Zr2Nb3CN4 in No. 71
functional: PET-OMAD-S (machine-learned potential)
remark: without LO-TO splitting
ω_max(Γ): 646 cm^-1

Li2CuSb in F-43m, +2% biaxial strain in the (001) plane
functional: r²SCAN
remark: without LO-TO splitting
ω_max(Γ): 355 cm^-1

Cd2HgS2Se in No. 156, under biaxial strain of -0.8% in the (0001) plane
functional: GGA-PBE
remark: without LO-TO splitting
ω_max(Γ): 270 cm^-1

hexagonal GST-225, under biaxial strain of -0.8% in the (0001) plane
functional: rVV10
remark: without LO-TO splitting
ω_max(Γ): 161 cm^-1
observed: unstrained Ge2Sb2Te5 (alloy, P-3m1): highest zone-centre phonon = 173.4 cm⁻¹ (Raman scattering at 633 nm)

molybdenum monophosphide in No. 187, under biaxial strain of -1.6% in the (0001) plane
functional: GGA-PBE
remark: without LO-TO splitting
ω_max(Γ): 408 cm^-1
observed: unstrained MoP (P-6m2): highest zone-centre phonon = 409 cm⁻¹ (single crystal, Raman at room temperature)

Na6GeS in P-6m2
functional: PET-OMat-S (machine-learned potential)
remark: without LO-TO splitting
ω_max(Γ): 195 cm^-1

In4BP5 in No. 8
functional: PET-OMAD-S (machine-learned potential)
remark: without LO-TO splitting
ω_max(Γ): 672 cm^-1

Sr10As5ClBr4 in No. 166
functional: PET-OMat-S (machine-learned potential)
remark: without LO-TO splitting
ω_max(Γ): 180 cm^-1

LaScPb in No. 139
functional: GGA-PBEsol
remark: without LO-TO splitting
ω_max(Γ): 203 cm^-1

MgZnPI, sheet, +3% uniaxial strain in its plane, at right angles to a shortest lattice vector
functional: DFT-LDA
remark: without LO-TO splitting
ω_max(Γ): 435 cm^-1

Sc3GaN4 in P4/mmm
functional: r²SCAN
remark: without LO-TO splitting
ω_max(Γ): 706 cm^-1

HfMoC2 in No. 123
functional: GGA-PBEsol
remark: without LO-TO splitting
ω_max(Γ): 686 cm^-1

YGaAlN3 in No. 8
functional: GGA-PBE
remark: without LO-TO splitting
ω_max(Γ): 696 cm^-1

MoWN2 in No. 25
functional: GGA-PBEsol
remark: without LO-TO splitting
ω_max(Γ): 583 cm^-1

B1 indium(III) nitride
functional: AM05
remark: without LO-TO splitting
ω_max(Γ): 276 cm^-1
observed: InN (F-43m): highest zone-centre phonon = 457 cm⁻¹ (film, Raman scattering)

SrCaHf2O6 in P4/mmm
functional: GGA-PBE
remark: without LO-TO splitting
ω_max(Γ): 798 cm^-1

MoSe2, sheet
functional: LAK
remark: without LO-TO splitting
ω_max(Γ): 350 cm^-1

Zr2Mo2InTe8 in Imm2
functional: MACE-MPA-0 (machine-learned potential)
remark: without LO-TO splitting
ω_max(Γ): 202 cm^-1

YGaN2 in No. 166, at the lattice parameters of YInN2
functional: GGA-PBE
remark: without LO-TO splitting
ω_max(Γ): 481 cm^-1

ilmenite-type LiAsO3 in R-3, -0.8% biaxial strain in the (0001) plane
functional: GGA-PBEsol
remark: without LO-TO splitting
ω_max(Γ): 721 cm^-1

Pd3In5Al in P3m1
functional: MACE-MPA-0 (machine-learned potential)
remark: without LO-TO splitting
ω_max(Γ): 189 cm^-1

SnGeO4 in No. 65, at 2.5 GPa
functional: SevenNet-l3i5 (machine-learned potential)
remark: without LO-TO splitting
ω_max(Γ): 766 cm^-1

InBaF3 in No. 221
functional: SevenNet-0 (machine-learned potential)
remark: without LO-TO splitting
ω_max(Γ): 111 cm^-1

Ge2Sc2Te5 in No. 8
functional: SevenNet-0 (machine-learned potential)
remark: without LO-TO splitting
ω_max(Γ): 179 cm^-1

B2 HfRu
functional: SevenNet-0 (machine-learned potential)
remark: without LO-TO splitting
ω_max(Γ): 72 cm^-1

alpha-titanium in No. 194, under biaxial strain of +1.5% in the (0001) plane
functional: GGA-PBE
remark: without LO-TO splitting
ω_max(Γ): 192 cm^-1

rutile titania in No. 136, under biaxial strain of +0.75% in the (001) plane
functional: GGA-PBE
remark: without LO-TO splitting
ω_max(Γ): 756 cm^-1
observed: unstrained TiO2 (rutile, P42/mnm): highest zone-centre phonon = 826 cm⁻¹ (Raman-active B2g mode)

niobium monophosphide in No. 109
functional: GGA-PBEsol
remark: without LO-TO splitting
ω_max(Γ): 390 cm^-1
observed: highest zone-centre phonon = 389.2 cm⁻¹ (non-centrosymmetric body-centred tetragonal (NbAs type), single crystal, 300 K, polarized micro-Raman)

Sr3Si2P4 in C2/c
functional: r²SCAN
remark: without LO-TO splitting
ω_max(Γ): 498 cm^-1

hafnium zirconate in No. 119, sheared by +1.5% between the [110] and [001] axes
functional: GGA-PBEsol
remark: without LO-TO splitting
ω_max(Γ): 629 cm^-1

silver cobaltite in No. 166, sheared by +1.5% between the [0001] and [11-20] axes
functional: GGA-PBEsol
remark: without LO-TO splitting
ω_max(Γ): 625 cm^-1

Ti2SnO in No. 65
functional: MACE-MPA-0 (machine-learned potential)
remark: without LO-TO splitting
ω_max(Γ): 456 cm^-1